- pyrochlore Os2Cd2O7, under uniaxial strain of -2% in the [111] direction: r²SCAN V/N 12 Å3/atom
- Li3AgH8N4 in I-4, #82, biaxial ε∥ = -1.5%, (001) plane: revPBE (remark: doubtful) hole effective mass mh* harmonically averaged over directions 2.574 m₀
- LiBiO3 in R3c, at 12 GPa: PET-OMat-S (machine-learned potential) V/N 11 Å3/atom
- AlGaAsSb in P3m1, #156: PBE K0 54 GPa
- MoWTe4 in C2/m, #12, under uniaxial strain of -0.75% in the [010] direction: rev-vdW-DF2 energy relative to the unstrained structure 0.583 meV per atom, stress along the uniaxial loading direction (positive for tension) -0.943 GPa
- bcc Fe: PBE V/N 11 Å3/atom [lab value: volume 11.64 Å³/atom (10 K, diffraction)]
- PbSnS2 in P4/mmm, on the lattice of PbSnSe2: PW91 G_Hill 25.19 GPa, Hill Young's modulus EH 60.67 GPa, C11 66.19 GPa, C12 23.70 GPa, C13 12.41 GPa, C33 78.56 GPa
- SnGeSi6 in R3m: PBE Debye temperature from elastic constants 460.2 K
- zinc blende SnC, under uniaxial strain of +0.8% in the [110] direction: BLYP V/N 18 Å3/atom
- Cs2Rb2Cl3Br in P4mm, +1.6% biaxial strain in the (100) plane, other dimensions held: r²SCAN average electronic part of the relative permittivity 2.553
- Al3InO6 in Cm, #8, biaxial ε∥ = -0.5%, (001) plane: HSE06@PBE calculated band gap 4.8 eV
- Mo2TiSi6 in C222, #21, +3% [010]/[001] shear strain: PET-MAD-S 1.6 (machine-learned potential) energy relative to the unstrained structure 5.056 meV per atom, τ_shear 4.091 GPa
- CdVBiO6 in P-1: PBEsol mass density 6.505 g/cm3, nearest-neighbor distance averaged over all atoms 1.890 Å, a 5.295 Å, unit-cell edge length b 6.884 Å, c 7.536 Å, ⟨dNN⟩ (Bi site, 6-fold coordination) 2.121 Å
- GaAl3As4 in Pm: PBE V/N 24 Å3/atom
- InScN2 in R-3m, #166, biaxial ε∥ = +1%, (10-10) plane: PBEsol V/N 12 Å3/atom
- Zr3HfS8 in P-4m2: PBEsol (remark: without LO-TO splitting) ω_max(Γ) 372 cm-1